Computed values

Compound	Space group	Case	observed	Method	Remark	Result
Zr3WCoRuSi3	Pm	-	-	MACE-MPA-0 (machine-learned potential)	-	bulk modulus B 187 GPa
MnFe2CoNi2 intermetallic	P2/m	-	-	PET-OMat-S (machine-learned potential)	-	bulk modulus B 163 GPa
ZrBr4	P2/c	-	-	HSE	-	calculated energy band gap 3.78 eV
Ti3NbC4 (titanium niobium carbide)	Pm-3m	-	-	GGA-PBEsol	-	ρ_calc 5.786 g/cm³; average nearest-neighbor distance 2.169 Å; lattice parameter a 4.338 Å; Ti–neighbour distance averaged over the 6 closest atoms 2.169 Å; Nb–neighbour distance averaged over the 6 closest atoms 2.169 Å
AlIn3N4	Pm-3m	-	-	GGA-PBE	doubtful: it includes the strain energy of another functional's geometry	alloy formation enthalpy from the Fm-3m parent compounds AlN and InN 200.9 meV/atom
SrPtIn2 intermetallic	Cmcm	(001) surface plane, film thickness 3.9 Å	-	GGA-PBEsol	-	E_surf 1.02 J/m^2
Ge1 O8 Si3	P3m1	-	-	GGA-PBE	-	ρ_calc 2.158 g/cm³; average nearest-neighbor distance 1.624 Å; lattice parameter a 5.366 Å; c 8.790 Å; Si–neighbour distance averaged over the 4 closest atoms 1.621 Å; Ge–neighbour distance averaged over the 4 closest atoms 1.718 Å
TiVMnFe intermetallic	P4mm	-	-	PET-OMat-S (machine-learned potential)	-	frequency of the lowest Γ-point optical mode (negative values denote imaginary frequencies) 155.0 cm^-1
Sc4In2GaAlN8	Cm	-	-	GGA-PBEsol	-	formation energy per atom -1.14 eV per atom
BaPtSi	P213	Fe substituting for Pt, 1 in 8	-	GGA-PBE	-	DOS near E_F (about ±0.4 eV) 0.399 states/eV per atom; spin polarisation near the Fermi level -24.87 %; total magnetization of the cell 2.12 μ_B; highest spin moment of any atom 2.039 μ_B
KCu4S3 (potassium copper sulfide)	P4/mmm	Se_S (8-fold site), 1-in-12 replacement	-	SevenNet-l3i5 (machine-learned potential)	-	substitutional energy 0.10 eV
layered alpha-lithium metaaluminate	-	neutral V_Li, 64-atom supercell, referenced to the pure elements	-	GGA-PBE	doubtful: it includes the strain energy of another functional's geometry	energy of formation 5.01 eV
TiAl (titanium aluminide)	C2/m	(001) surface plane, film thickness 4.3 Å	bulk TiAl (P4/mmm): band gap = 0 eV (metallic, no gap)	LDA	-	calculated energy band gap 0.00 eV
LiLa2FeO6 (lithium lanthanum iron oxide)	R-3	Co_Fe, 1-in-4 replacement	-	r²SCAN	-	lattice parameter a 5.444 Å; c 13.08 Å; average distance from the dopant site to its 6 nearest neighbors 1.842 Å; volume change per atom -0.226 %
TiNb4AlC2 (titanium niobium aluminum carbide)	P-6m2	Pb_Al, 1-in-4 replacement	-	SevenNet-l3i5 (machine-learned potential)	-	substitutional energy 0.90 eV
AlN	Fm-3m	(001) surface, 22.2 Å film	AlN (P63mc): ionisation energy = 9.5 eV (air-exposed epitaxial film, unchanged after sputter and anneal, synchrotron ARUPS)	HSE06+D3(BJ)	-	ionisation energy 5.28 eV
NbSn2S6	P-3m1	Se substituting for S (site 1 of 3), 1 in 24	-	LDA	doubtful: it includes the strain energy of another functional's geometry	substitutional energy 0.41 eV
Ba3Sr intermetallic	Fm-3m	neutral Sr_Ba (next to 8 Ba), 32-atom supercell	-	GGA-PBE	-	DOS near E_F (about ±0.4 eV) 1.120 states/eV per atom
Cs1 F4 H2 K1(100) slab	I422	film thickness 5.9 Å	-	GGA-PBEsol	-	vertical distance between the film's topmost and bottommost nuclei 4.105 Å
zinc blende cadmium selenide(110) slab	F-43m	film thickness 10.8 Å	CdSe (wurtzite, P63mc): ionisation energy = 6.62 eV ((110) face, photothreshold)	LDA	-	ionisation energy 5.93 eV
HfRu intermetallic	-	(110)-oriented film, ~9 Å thick, outermost Hf replaced by Al	-	vdW-DF-cx	-	workfunction 4.71 eV
SiP2 (silicon diphosphide)	Pbam	-	SiP2 (Pa-3): volume = 15.36 Å³/atom (diffraction)	PBE+D3(BJ)	-	mean atomic volume 18.8 Å³/atom
CdZn2O3	P3m1	(11-20) surface, 6.7 Å film	-	PBEsol+D3	-	calculated smallest direct gap 1.151 eV
S1 Se1 W1	R3m	two-dimensional (2D) nanosheet, thickness of 2 layers	-	PBE+D3(BJ)	-	cleavage energy E_cl 0.63 J/m^2
wurtzite zinc(II) oxide(10-10) slab	-	film thickness 5.6 Å	-	PBE+D3	-	E_surf 1.29 J/m^2
C7 Ge1	P-43m	Sn_Ge, 1-in-8 replacement	-	r²SCAN	doubtful	substitutional energy 5.44 eV
PdSeS	Pca21	(100) surface, 11.4 Å film	-	GGA-PBEsol	-	average nearest-neighbor distance 2.267 Å; vertical distance between the film's topmost and bottommost nuclei 9.645 Å; min. internuclear distance 2.209 Å
ScInAl4N6 (scandium indium aluminum nitride)	Cm	-	-	r²SCAN	doubtful: it includes the strain energy of another functional's geometry	formation energy per atom -1.45 eV per atom
Bi1 N2 Sb1 Sr6	Fm-3m	-	-	PET-OMAD-S (machine-learned potential)	-	bulk modulus B 51 GPa
Mo3 Se4 Te4 W1	Imm2	neutral W_Mo (next to 3 Se and 3 Te), 24-atom supercell	-	r²SCAN+rVV10	-	calculated largest E_g near the Fermi energy 0.840 eV; calculated HOMO-LUMO gap 0.840 eV
W4Se7Te	Cm	neutral W vacancy (site 4 of 4), 24-atom cell, from the pure elements	-	PET-OMAD-S+D3(BJ) (machine-learned potential)	-	energy of formation 3.44 eV
Hf5GaSn3	P63/mcm	Ti substituting for Hf (8-fold site), 1 in 20	-	r²SCAN+SOC	doubtful: it includes the strain energy of another functional's geometry	substitutional energy 0.03 eV